Calculated properties

- Au$_{2}$CrO$_{2}$ (space group P-3m1, trigonal), -0.5% biaxial strain in the (0001) plane: LDA (remark: doubtful: the k-mesh, or the interpolation on it, may be too coarse) magnetization M 0.54 Bohr magnetons per atom
- Mn$_{2}$CoIn (space group F-43m, cubic): HISS (remark: not the ground state) magnetization M 2.73 Bohr magnetons per atom; vs observed: saturation moment per atom = 0.475 μB (polycrystal, 5 K, SQUID)